Calculated properties

LDA gives TaInSeCl4 [C2] a calculated E_gap of 1.0 eV.
r²SCAN predicts that B₅P₂AsBiSb [No. 1] has a calculated E_gap of 1.2 eV.
HISS+SOC gives HfTiTe4 [P2/m] (at 3 GPa) a calculated E_gap of 0.0 eV.
LC-ωPBE predicts that YScAlN₃ [No. 156] (+2.4% strain along the [11̄00] axis, no transverse cell relaxation) has a calculated E_gap of 6.2 eV.
mBJ gives GeS₂ [No. 152] a calculated E_gap of 2.8 eV. In the lab, GeS2 (amorphous) shows an optical gap of 3.15 eV.
HSE06 predicts that half-Heusler LiMgP [No. 216] has a calculated E_gap of 2.2 eV. Measurements on LiMgP (F-43m) find a band gap of 2.3 eV (cubic MgAgAs type (C1b, half-Heusler), powder, 300 K, UV-Vis diffuse reflectance).
HSE06 predicts that Ba₂Ag₂S₂Se [No. 12] (ε_biax = +1.5% in the (001) plane) has a calculated E_gap of 2.0 eV.
LDA gives Li₃SbSe₄ [No. 215] a calculated E_gap of 1.5 eV.
sX-LDA gives Ba₂SrAl₂As₄ [No. 12] (lattice fixed to that of Ba₂CaAl₂As₄) a calculated E_gap of 0.4 eV.
r²SCAN predicts that Hf₅InPt₄ [No. 12] has a calculated E_gap of 0.0 eV.
r²SCAN+D3(BJ) gives PtZnC₄N₄ [No. 132] a calculated E_gap of 4.5 eV.
HSE06 predicts that W₃TiC₄ [No. 187] has a calculated E_gap of 0.0 eV.
HSE06 predicts that LiHgN [No. 160] (lattice fixed to that of LiCdN) has a calculated E_gap of 0.0 eV.
r²SCAN+SOC predicts that ordered PtSi₀.₇₅Ge₀.₂₅ [No. 6] has a calculated E_gap of 0.0 eV.
r²SCAN predicts that WPt₂SSe₅ [No. 156] has a calculated E_gap of 0.0 eV.
rVV10 predicts that InTe [No. 12] has a calculated E_gap of 0.0 eV. In experiments on InTe (tetragonal TlSe-type, I4/mcm), the band gap is 0.4 eV (77 K, scanning tunnelling spectroscopy).
PBEsol+DMFT predicts that Fe₅NiGa₂ [No. 139] (ε_biax = -1% in the (100) plane) has a calculated E_gap of 0.0 eV.
HISS predicts that trigonal LiNbO₃ (+2.4% shear, axes [0001] and [11̄00]) has a calculated E_gap of 5.8 eV. When unstrained LiNbO3 (R3c) is measured, the optical gap is 3.83 eV (optical absorption).
HSE06 predicts that In₆Bi₃Pt [No. 8] has a calculated E_gap of 0.0 eV.
rev-vdW-DF2 predicts that AlTe [No. 160] has a calculated E_gap of 0.9 eV.
SG4 gives IrPtSn₄ [No. 123] (ε_biax = +1.6% in the (001) plane) a calculated E_gap of 0.0 eV.
HSE06 gives KRhSe₂ [No. 166] a calculated E_gap of 1.8 eV.
RS-DDH gives K₂ZrTeO₆ [No. 225] a calculated E_gap of 4.9 eV.
r²SCAN+SOC predicts that MgAuZn₂Se₄ [No. 121] (ε_biax = -1.2% in the (001) plane) has a calculated E_gap of 0.0 eV.